compound & space group & system & functional & result & observed \\
\hline
MnCu$_{5}$As & P4/mmm & at 5 GPa & PBEsol & N(E) within ~0.2 eV of E$_{F}$ 0.553 states/eV per atom; spin polarization around the Fermi energy -28.59 %; maximum spin magnetic moment on a single atom 3.516 μ_B & - \\
ordered In$_{0.4}$Ga$_{0.2}$Al$_{0.4}$As & I$\bar{4}$m2 & - & LDA & calculated energy gap 0.32 eV & - \\
FeZn$_{12}$ & Im$\bar{3}$ & - & BLYP & magnetic moment per atom 0.15 μB per atom & - \\
tetragonal zinc orthotitanate & - & - & HSE06 & lattice parameter along the a axis 6.014 angstrom; c-axis length 8.418 angstrom; ρ$_{calc}$ 5.294 g/cm³; average nearest-neighbor distance 1.951 angstrom; shortest Zn–X distance (X in the first shell) 1.983 angstrom; distance from Zn to its farthest first-shell neighbor 2.161 angstrom & a = 5.993, c = 8.427 Å (powder); Zn2TiO4 (spinel, Fd-3m): density = 5.12 g/cm³ \\